DFT-PBE run on CoCrTa [Amm2] finished: volume = 13.2 Å³ per atom
DFT-PBE run on Mg3ZnSe4 [Cmmm] finished: calculated smallest direct gap = 0.677 eV
DFT-PBE run on GePt₃Si [Cmcm], under biaxial strain of -3% in the (001) plane, other dimensions fixed finished: mean in-plane stress, positive in tension = -13.41 GPa
DFT-r2SCAN run on AsIn₅Sb₄ [R3m] (remark: doubtful) finished: density of states within about 0.2 eV of the Fermi level = 0.020 states/eV per atom
rev-vdW-DF2 run on InN₄Sc₃ [P4̄3m] finished: electron effective mass = 0.32 electron masses
PET-OMat-S (machine-learned potential) run on γ-Fe (remark: not the ground state) finished: volume = 10.3 Å³ per atom; vs experiment: volume 11.58 Å³/atom (diffraction)
DFT-r2SCAN run on Mo2Se2TeS, sheet finished: work function = 5.16 eV
DFT-PBE run on AlGa₃O₆ [R3], under biaxial strain of +3% in the (0001) plane, other dimensions fixed finished: electron effective mass = 0.22 electron masses
SevenNet-l3i5 (machine-learned potential) run on Nb2Sn2S3Se5 [P3m1] (remark: doubtful: it includes the strain energy of another functional's geometry) finished: formation energy = -0.43 eV per atom
DFT-PBEsol run on α-Ti [P63/mmc], +2.4% biaxial strain in the (0001) plane finished: lowest optical phonon at the zone centre (negative if imaginary) = 134.9 cm⁻¹
r2SCAN+rVV10 run on NbSSe [R3m] finished: formation energy = -1.10 eV per atom
DFT-PBEsol run on SnGe3Si2N8 [Pm] finished: electron effective mass = 0.31 electron masses
DFT-PBE run on CuMnTe₂ [P3̄m1], shear strain of +1.5% between the [112̄0] and [0001] directions finished: magnetic moment = 1.00 μB per atom
DFT-PBE run on In₃N₆Sc₂Y [Cm], ε_biax = +2.4% in the (001) plane finished: energy relative to the unstrained cell = 10.90 meV/atom, mean in-plane stress, positive in tension = 5.292 GPa
PBE+U run on Ag₂CoF₇V [Imma] finished: magnetic moment = 0.09 μB per atom
DFT-r2SCAN run on HfO₈Zr₃ [Pm3̄m] finished: calculated band gap = 3.88 eV
DFT (LDA) run on Ga₂Ge₂Se₅ [P3̄m1] finished: density of states within about 0.2 eV of the Fermi level = 0.194 states/eV per atom
DFT-PBE run on MgS [P3m1] finished: static dielectric constant = 6.7; vs experiment: MgS (rock salt, Fm-3m): static permittivity 11
DFT-r2SCAN run on Pd₅Pt₃Si₈ [Cm] finished: density of states within about 0.4 eV of the Fermi level = 0.244 states/eV per atom
DFT-PBE run on AlO₆Pr₂Ti [R3̄], uniaxially strained by +0.5% along [0001] finished: volume = 11.5 Å³ per atom
DFT-PBE run on AlIn₃NSb₃ [Pmm2], ε_biax = +1% in the (001) plane finished: density of states within about 0.2 eV of the Fermi level = 0.185 states/eV per atom, energy relative to the unstrained cell = 1.011 meV/atom, mean in-plane stress, positive in tension = 0.617 GPa
DFT (LDA) run on GaN finished: density = 6.274 g/cm³, mean distance to the nearest neighbour = 1.929 Å, lattice constant a = 3.154 Å, lattice constant c = 5.143 Å, mean distance from the Ga site to its 4 nearest neighbours = 1.931 Å; vs experiment: density 6.07 g/cm³ (hexagonal), a = 3.19, c = 5.177 Å (hexagonal, polycrystal, powder X-ray diffraction)
optB88-vdW run on 1T-PtSe₂ [P3̄m1] (remark: doubtful) finished: density of states within about 0.2 eV of the Fermi level = 0.149 states/eV per atom
revTPSS run on Mo₂ReS₆ [Cm] finished: calculated band gap = 0.00 eV